Computed values

TaW2 (space group I4/mmm) by DFT-r2SCAN → volume 16 Å³ per atom
MgCd2Te3 (space group Cc) by r2SCAN+rVV10 → volume 34 Å³ per atom
barium platinate (space group Pm-3m) by DFT-r2SCAN → volume 13 Å³ per atom
Pb7Zr3O20 (space group Cmmm) by DFT-r2SCAN → volume 14 Å³ per atom
Na4SnO3 (space group Cc) by DFT-r2SCAN → volume 17 Å³ per atom
BaZn2O3 (space group Cmc21) by r2SCANh → volume 15 Å³ per atom
NaInSn2 (space group P212121) by DFT-r2SCAN → volume 30 Å³ per atom
YMg4Pd (space group Cmcm) by DFT-r2SCAN → volume 23 Å³ per atom
ordered AlSb0.5As0.5 (space group P-4m2) by r2SCAN+rVV10 → volume 26 Å³ per atom
cupric molybdate-III (space group P-1) by r2SCAN+U → volume 11 Å³ per atom [observed: volume 11.13 Å³/atom (diffraction)]
1T-NbSe2 (space group P-3m1) by r2SCAN+rVV10 → volume 22 Å³ per atom [observed: NbSe2 (P-6m2): volume 21.56 Å³/atom (diffraction)]
Cd2SbAs2I (space group C2/c) by r2SCAN+rVV10 → volume 29 Å³ per atom
Ca3Si2P4 (space group P21/c) by r2SCAN+rVV10 → volume 22 Å³ per atom
BaPd2Sb2 (space group P4/nmm) by DFT-r2SCAN → volume 25 Å³ per atom
KLiS (space group P63/mmc) by r2SCAN+rVV10 → volume 22 Å³ per atom
AuPS4 (space group P-1) by rev-vdW-DF2 → volume 25 Å³ per atom [observed: volume 26.50 Å³/atom (diffraction)]
Li6ZnGe2 (space group C2/m) by DFT-r2SCAN → volume 17 Å³ per atom
Li6MgIn2 (space group Pnnm) by DFT-r2SCAN → volume 18 Å³ per atom
stannite Ag2CdGeSe4 by DFT-HSE06 → volume 27 Å³ per atom
Ca3Sn5 (space group Cmcm) by DFT-r2SCAN → volume 28 Å³ per atom
Li4Ni(PO4)2 (space group P21/c) by r2SCAN+U → volume 11 Å³ per atom
Hg3Tl3S (space group P21/m) by DFT-r2SCAN → volume 29 Å³ per atom
IrAl3 (space group P63/mmc) by DFT (LDA) → volume 15 Å³ per atom
ScRh4In3 (space group I4/mmm) by r2SCAN+rVV10 → volume 16 Å³ per atom
Al4V2O9 (space group P-3c1) by DFT-r2SCAN → volume 9 Å³ per atom
anhydrous magnesium perchlorate (space group P21/c) by DFT-r2SCAN → volume 13 Å³ per atom [observed: volume 12.82 Å³/atom (296 K, diffraction)]
Pb2TiO(AsO4)2 (space group C2/c) by DFT-r2SCAN → volume 13 Å³ per atom
HfPt4Zn3 (space group Pmma) by DFT-r2SCAN → volume 15 Å³ per atom
rock salt zirconium(IV) carbide by DFT-r2SCAN → volume 13 Å³ per atom [observed: volume 12.98 Å³/atom (298 K, diffraction)]
CuHg2GaS4 (space group I-4) by DFT-r2SCAN → volume 22 Å³ per atom
zinc-blende GaAs (space group F-43m) by r2SCANh → volume 23 Å³ per atom [observed: volume 22.59 Å³/atom (diffraction)]
Fe2O(PO4) (space group C2/c) by r2SCAN+U → volume 11 Å³ per atom [observed: volume 11.10 Å³/atom (diffraction)]